compound; space group; system; measured; theory; remark; result
LiSc2CSn; P4/mmm; -; -; LAK; -; E_form -0.5 eV/atom
CsKNa2Te2; Pmma; -; -; r²SCAN; -; total-energy difference E − E(ordered P4mm) -2.592 meV atom⁻¹
PtInSi; P4/nmm; -; -; r²SCAN; -; "lattice constant a 4.271 Å; unit cell dimension c 6.143 Å; ρ 10.02 g/cm³; average nearest-neighbor distance 2.580 Å; min. Si–1NN distance 2.454 Å; maximum first-shell Si–neighbour separation r_max 2.454 Å"
GdAgO2; P6_3/mmc; -; -; HSE06; -; largest single-site spin moment (m_max) 6.837 μB
LaMnAl6; P4/mmm; -; -; MACE-MPA-0 (machine-learned potential); -; E_form -0.3 eV/atom
PbN3I; P2_1/m; -; -; LDA; -; conduction-band effective mass 1.40 m_e
ScHfCoZn; P4mm; non-spin-polarized; -; vdW-DF-cx; doubtful: it includes the strain energy of another functional's geometry; relative energy (reference: run with ferromagnetic initial moments) 3.38 meV per Co atom
FeCoGa; P3m1; with the lattice vectors of FeCoAl; -; GGA-PBEsol; -; "average nearest-neighbor distance 2.409 Å; mean distance between the Ga site and its first-shell neighbors 2.540 Å"
PbZn4SSe4; R3m; -; -; HSE06; -; computed electronic band gap 0.0 eV
Ni2AgSn6; C2/m; -0.75% biaxial strain parallel to (001); -; r²SCAN; -; "mean density of states in a window of roughly ±0.2 eV centred on EF 0.420 states/eV per atom; energy difference ΔE with respect to the unstrained lattice 0.525 meV atom⁻¹; direction-averaged in-plane stress σip (positive for tension) -0.457 GPa"
hexagonal Mn3Sn; P6_3/mmc; P = 2 GPa; -; PBEsol+SOC; -; magnetization M 2.4 μB/atom
Ti3Fe3CN5; P3m1; -; -; PET-OMat-S (machine-learned potential); -; wavenumber of the lowest-lying optical phonon at the Brillouin zone centre (negative if imaginary) -82.76 cm^-1
C10H8 (naphthalene); P2_1/c; -; band gap = 5.0 eV (lower end of the quoted range of measured gaps); B3PW91; -; computed direct band gap 4.420 eV
Ti4Mn3Rh; P4/mmm; -4.5% uniaxial deformation along [110]; -; GGA-PBEsol; -; average volume per atom 13 Å³/atom
TlYbF3; Pm-3m; -; -; GGA-PBEsol; doubtful: two programs disagree under PBEsol; average volume per atom 16 Å³/atom
BiSbSe3; P-1; -; -; HSE06; -; computed electronic band gap 1.0 eV
Ru2BiO6; P-31m; +3% biaxial strain parallel to (0001); -; OFR2; -; "reflectivity R(λ = 589 nm) 23.78 %; 589 nm refractive index 2.585; optical extinction coefficient at a wavelength of 589 nm 0.845; 193 nm refractive index 2.096; optical extinction coefficient at a wavelength of 193 nm 1.647"
Zn3SnHg2S6; P1; -; -; HSE06; -; "lattice constant a 6.724 Å; cell length b 6.975 Å; unit cell dimension c 6.995 Å; ρ 5.297 g/cm³; average nearest-neighbor distance 2.416 Å; min. Sn–1NN distance 2.711 Å"
AgScSiSe4; I-4; -; -; GGA-PBEsol; -; "elastic stiffness coefficient c13 25.46 GPa; elastic stiffness coefficient c33 36.69 GPa; elastic stiffness coefficient c44 8.59 GPa; ν_VRH 0.371; vL (polycrystal) 3.093 km/s; shear sound speed (polycrystalline) 1.402 km/s"
LuIn3; Pm-3m; -; band gap = 0 eV (a metal, no gap); HSE06; -; computed electronic band gap 0.0 eV
Ru2CuAl6; C2/c; -0.5% uniaxial deformation along [010]; -; r²SCAN+D3(BJ); -; "mean density of states in a window of roughly ±0.4 eV centred on EF 0.443 states/eV per atom; energy difference ΔE with respect to the unstrained lattice 0.134 meV atom⁻¹; longitudinal stress in uniaxial tension (+) or compression (−) -0.399 GPa"
Ca3AsClBr2; P4/mmm; -; -; r²SCAN+rVV10; -; computed direct band gap 2.023 eV
BaCaPb; P4/nmm; -; -; GW (G0W0@r²SCAN); -; computed electronic band gap 0.8 eV
Ne (neon); Fm-3m; -; Ne (solid, Fm-3m): electron mass = 0.5 m_e (from Wannier series of Xe impurity, impurity exciton spectra); rVV10; -; conduction-band effective mass 0.77 m_e
SiC (silicon carbide); P3m1; +2% uniaxial deformation along [1-100]; unstrained SiC (phase not stated): refractive index = 2.55; HSE06; -; "strong-absorption edge at α = 10 × 10⁴ cm⁻¹ 5.698 eV; reflectivity R(λ = 589 nm) 18.52 %; 589 nm refractive index 2.511; optical extinction coefficient at a wavelength of 589 nm 0.000; 193 nm refractive index 3.659; optical extinction coefficient at a wavelength of 193 nm 0.548"
Fe2CoNiGe8; Immm; -1.6% biaxial strain in the (010) plane; -; r²SCAN; -; "mean density of states in a window of roughly ±0.4 eV centred on EF 0.266 states/eV per atom; degree of spin polarisation around EF 38.83 %; largest single-site spin moment (m_max) 0.946 μB"
FrCrS2; R-3m; -; -; r²SCAN; -; E_form -1.1 eV/atom
SrAl2ZrO6; P4/mmm; -; -; GGA-PBEsol; -; conduction-band effective mass 0.60 m_e
Mn2Ag2AsS6; C2; -; -; HSE06; doubtful: the cells may differ in a second way, such as a distortion that only some of them made, so their differences needn't come from the stated change; magnetization M 0.6 μB/atom
AlB2N2As; P3m1; -; -; rSCAN; -; "strong-absorption edge at α = 10 × 10⁴ cm⁻¹ 3.636 eV; reflectivity R(λ = 589 nm) 20.94 %; 589 nm refractive index 2.687; optical extinction coefficient at a wavelength of 589 nm 0.031; 193 nm refractive index 3.146; optical extinction coefficient at a wavelength of 193 nm 1.118"
sigma-Ta2Al; -; -; band gap = 0 eV (metallic, no gap); HSE06; -; computed electronic band gap 0.0 eV
LiMnIrO6; P-31c; -; -; PET-OMat-S (machine-learned potential); -; average volume per atom 11 Å³/atom